Calculated properties

## Li4(BH4)Cl3 (space group Cmc21, no. 36)
r2SCAN meta-GGA results
E_f: -1.21 eV per atom

## Sc-Pd-Ag compound ScPd3Ag (space group Cmmm, no. 65)
r2SCAN meta-GGA results
bulk resistivity at room temperature: 6.8 μΩ cm

## Mg-Cu-Sn compound Mg3Cu2Sn3 (space group P3m1, no. 156)
r2SCAN meta-GGA results
net spin moment: 0.00 μB per atom

## Li-Ba-Pd compound Li7Ba3Pd2 (space group P-3m1, no. 164), ISPIN = 1
r2SCAN meta-GGA results
mass density: 3.27 g/cc
cohesive energy of the solid: 2.31 eV per atom
electronic DOS g(EF): 0.397 per eV per atom

## Ba-Ga-Sn compound Ba2GaSn (space group Amm2, no. 38)
r2SCAN meta-GGA results
volume: 38.0 Å3/atom

## Sn2(BF4)BrF2 (space group P1)
r²SCAN+rVV10 results
mass density: 4.09 g/cc
cohesive energy of the solid: 4.47 eV per atom

## S2I2 (space group Aea2)
r2SCAN meta-GGA results
volume: 41.5 Å3/atom

## lithium germanide (LiGe) (space group P4/mmm, no. 123)
DFT (PBEsol) results
volume: 15.3 Å3/atom
experimental value: LiGe (I41/a): volume 17.23 Å³/atom (293 K, diffraction)

## In-Sn compound In4Sn (space group P3m1, no. 156), wavelength: 633, thickness: 10
DFT (PBEsol) results
plasma energy (minimum over polarisation directions): 8.56 eV
633 nm reflectivity: 91 %
Q_LSP (−ε′/ε″) at 633 nm: 2.90
lightness L*: 96
a* (redness/greenness): 0.00
b*: 0.00

## potassium gallium tin oxide (KGaSnO4) (space group C2/m, no. 12)
r2SCAN meta-GGA results
net spin moment: 0.00 μB per atom

## Zn8BN (space group P3m1, no. 156)
r²SCAN, from the optical spectrum results
conduction-electron plasma energy: 6.19 eV

## rubidium copper sulfide (RbCu2S2) (space group Pnnm, no. 58)
r2SCAN meta-GGA results
optical transmission window width above the lowest-energy plasmon: 1.56 eV
spectral width of the hyperbolic region: 1.58 eV
CIE 1976 a,b chroma: 39
lightness L*: 44
a* (redness/greenness): 32
b*: 21